Simulation summary

Q: What does PBE0@PBE give for Cs2HgO2 in I4/mmm, no. 139?
A: The calculated bandgap energy is 4.29 eV.

Measurements on Sb2SrZn2 (P-3m1) at ambient pressure find a band gap of 0.27 eV (polycrystal, thermal gap from the Seebeck maximum).
Q: What does PBEsol give for Sb2SrZn2 in P-3m1, no. 164 (under 1 GPa)?
A: The calculated bandgap energy is 0.00 eV.

Q: What does PBEsol give for Ge3Si3N8 in Pm (-0.75% uniaxial strain along [010])?
A: The calculated bandgap energy is 3.33 eV.

Q: What does SCAN give for Hf2NbO6 in P-3m1?
A: The calculated bandgap energy is 0.00 eV.